crystal; space group; case; method; remark; result; expt.
In2PbCl2Br2; C2/m; +1.2% biaxial strain in the (001) plane; rVV10; -; computed VBM–CBM gap 1.70 eV; -
Rb2NaZnF6; No. 225; -; DFT (LDA); -; computed VBM–CBM gap 0.00 eV; -
Ir5CuAl4; No. 123; (001) in-plane biaxial strain of -1.5%, no out-of-plane cell relaxation; hybrid DFT (HSE06); -; electronic density of states near the Fermi level (within about 0.2 eV) 0.151 states/eV per atom; -
VSe; P63/mmc; +0.8% uniaxial strain along [1-100]; DFT (r2SCAN); not the ground state; total magnetic moment per atom 1.50 Bohr magnetons per atom; -
CuMnCl3I; No. 1; -; DFT (PBEsol); -; total magnetic moment per atom 0.67 Bohr magnetons per atom; -
VS3; P-1; +3% shear strain between [100] and [010]; r2SCAN+D3(BJ); -; "largest on-site spin moment 1.131 μ_B; energy relative to the unstrained structure 1.610 meV atom⁻¹; shear stress τ 0.976 GPa"; -
ordered Zn0.2Mg0.8Se0.2Te0.8; No. 44; -; PET-OMat-S (machine-learned potential); without LO-TO splitting; highest optical phonon frequency at Γ 290 cm⁻¹; -
Zr2PdAuGa2; No. 156; ordered P3m1 structure with 25% unlike-atom pairs; hybrid DFT (HSE06); -; electronic density of states near the Fermi level (within about 0.4 eV) 0.393 states/eV per atom; -
KUF6; No. 148; -; hybrid DFT (HSE06); -; average volume per atom 17.8 Å³ per atom; -
Sc4PdPtAl2; No. 25; with the lattice vectors of Y4PdPtAl2; DFT (PBEsol); -; electronic density of states near the Fermi level (within about 0.2 eV) 1.095 states/eV per atom; -
ZrRuSb; No. 157; -; PET-OMat-S (machine-learned potential); without LO-TO splitting; highest optical phonon frequency at Γ 235 cm⁻¹; -
Sr2Mn3Bi2O2; No. 139; ↑↓↑↓ spin stacking of (100) planes; DFT (r2SCAN); -; "electronic density of states near the Fermi level (within about 0.4 eV) 0.277 states/eV per atom; largest on-site spin moment 4.300 μ_B"; -
TaW2; No. 65; -; DFT (r2SCAN); -; "density 18.37 g/cm³; mean nearest-neighbor separation 2.764 Å; unit-cell parameter a 4.538 Å; b-axis lattice constant 13.61 Å; lattice parameter c 3.211 Å; average W-site bond length (8 nearest neighbors) 2.776 Å"; -
ZnSnSe; P3m1; -; r2SCAN+SOC; -; average volume per atom 22.5 Å³ per atom; -
Rh2Cu7; No. 162; -; DFT (PBEsol); -; computed VBM–CBM gap 0.00 eV; -
NaHSe; No. 129; -; DFT (LDA); -; "absorption edge at α = 10 μm⁻¹ 4.051 eV; optical reflectivity at a wavelength of 589 nm 15.24 %; 589 nm refractive index 2.281; optical extinction coefficient at a wavelength of 589 nm 0.000; 193 nm refractive index 2.046; optical extinction coefficient at a wavelength of 193 nm 2.239"; -
SnBi2ZrO6; No. 146; shear strain of +3% between the [0001] and [1-100] directions; DFT (LDA); -; computed VBM–CBM gap 1.69 eV; -
IrNiSi; P4/nmm; -; DFT (PBEsol); -; enthalpy of formation -0.51 eV/atom; -
Pt3RhCo6; No. 156; -; hybrid DFT (HSE06); -; enthalpy of formation -0.23 eV/atom; -
Mo2VReS8; Imm2; -1.2% biaxial strain in the (010) plane; rev-vdW-DF2; -; computed VBM–CBM gap 0.74 eV; -
Ba2PbTiO6; Fm-3m; +3% biaxial strain in the (001) plane; PET-OMAD-S (machine-learned potential); -; "energy relative to the unstrained structure 19.74 meV atom⁻¹; average in-plane stress (tensile positive) 7.107 GPa"; -
HfZrCu2Ga2; P-6m2; P-6m2 order with 75% unlike pairs; MGGAC; -; electronic density of states near the Fermi level (within about 0.4 eV) 0.474 states/eV per atom; -
Sc5FeAg4; P4/mmm; -; DFT (PBEsol); -; average volume per atom 18.3 Å³ per atom; -
VCrMoMn; No. 131; -; DFT (PBEsol); -; computed VBM–CBM gap 0.00 eV; -
PbTiAs2O8; No. 147; with the lattice vectors of BaTiAs2O8; DFT (PBEsol); -; optical transition energy (median) 5.988 eV; -
Sc2GeO5; C2/c; -2% uniaxial strain along [010]; DFT (PBEsol); -; electron band mass 0.87 m0; -
ScSeTe; No. 2; -; SevenNet-l3i5 (machine-learned potential); without LO-TO splitting; highest optical phonon frequency at Γ 233 cm⁻¹; -
HCl; Pnma; at 6 GPa; rev-vdW-DF2; -; average volume per atom 13.3 Å³ per atom; HCl (Cmc21) at ambient pressure: volume = 19.77 Å³/atom (diffraction)
ZrS3; Cmcm; +1% uniaxial strain along [001]; GFN1-xTB (tight binding); doubtful: it relaxed to a cell whose proportions differ from the given one's by over 8%; electron band mass 0.58 m0; -
ZrAu2Al; No. 194; -0.8% biaxial strain parallel to (0001); EAM (force field); -; "energy relative to the unstrained structure 1.039 meV atom⁻¹; average in-plane stress (tensile positive) -1.022 GPa"; -
ordered Cd0.25Zn0.75O; No. 166; -1% biaxial strain parallel to (0001); DFT (r2SCAN); -; "unit-cell parameter a 3.063 Å; lattice parameter c 30.89 Å; density 7.394 g/cm³; mean nearest-neighbor separation 2.163 Å; shortest Cd–X distance (X in the first shell) 2.325 Å; d_max from Cd to its first coordination shell 2.325 Å"; -
HZnOF; Pmn21; -; QSGW; -; computed min. direct gap 7.397 eV; -